Computed values

PBE run on monoclinic Co2Li3O6Sb finished: density of states within about 0.4 eV of the Fermi energy = 0.403 states/eV per atom, spin polarization P close to the Fermi level = -98.31 %
r2SCAN run on CN2Nb3 (space group C2/m), uniaxial [001] strain of +1.2% finished: density of states within about 0.4 eV of the Fermi energy = 0.361 states/eV per atom, E_strain = 1.899 meV/atom, σ (uniaxial, tension positive) = 4.503 GPa
r2SCAN run on Al2NP (space group P3m1) finished: density of states within about 0.4 eV of the Fermi energy = 0.119 states/eV per atom
optB86b-vdW run on C2GeSi9 (space group P3m1), (0001)-plane biaxial strain: +2.25% finished: density of states within about 0.4 eV of the Fermi energy = 0.079 states/eV per atom
LDA run on B2SiV5 T2 phase, (100)-plane biaxial strain: +1.6% finished: density of states within about 0.4 eV of the Fermi energy = 0.508 states/eV per atom
optB88-vdW run on GeMoSi7W3 (space group Cm) finished: density of states within about 0.4 eV of the Fermi energy = 0.142 states/eV per atom
PBE+D4 run on BeInN (space group P21/c) finished: density of states within about 0.4 eV of the Fermi energy = 0.090 states/eV per atom
PBEsol run on GeNi2Si (space group P21/m), (001)-plane biaxial strain: -2% finished: density of states within about 0.4 eV of the Fermi energy = 0.306 states/eV per atom, E_strain = 9.785 meV/atom, avg. in-plane stress (+ = tension) = -5.892 GPa
PBEsol run on MnB2 (space group P6/mmm), +1.5% biaxial strain in the (0001) plane finished: density of states within about 0.4 eV of the Fermi energy = 0.264 states/eV per atom, maximum spin magnetic moment on a single atom = 2.166 μB, E_strain = 5.763 meV/atom, avg. in-plane stress (+ = tension) = 9.226 GPa [observed: unstrained MnB2 (P6/mmm): ordered moment 2.6 μB (powder, for Mn, neutron diffraction)]
BLYP run on Au3Cu5Sn8 (space group Pm) finished: density of states within about 0.4 eV of the Fermi energy = 0.324 states/eV per atom
PBE run on InCu3O2 (space group Pmma) (remark: doubtful: the average over energy may be far from the value at the Fermi level itself, and can even change the other way) finished: density of states within about 0.4 eV of the Fermi energy = 0.155 states/eV per atom
r2SCAN run on HfN2Nb (space group C2) finished: density of states within about 0.4 eV of the Fermi energy = 0.317 states/eV per atom, energy per atom referenced to the C2/m atomic arrangement = 32.69 meV/atom
revPBE run on TiSnSe4 (space group Imma) finished: density of states within about 0.4 eV of the Fermi energy = 0.344 states/eV per atom
r2SCAN run on B3COs2 (space group Pmn21), at p = 12 GPa finished: density of states within about 0.4 eV of the Fermi energy = 0.341 states/eV per atom
PW91 run on HfNb3O8 (space group R-3m) finished: density of states within about 0.4 eV of the Fermi energy = 0.567 states/eV per atom
WC run on Cu3PS4 (copper(I) tetrathiophosphate) (space group Pc) finished: density of states within about 0.4 eV of the Fermi energy = 0.469 states/eV per atom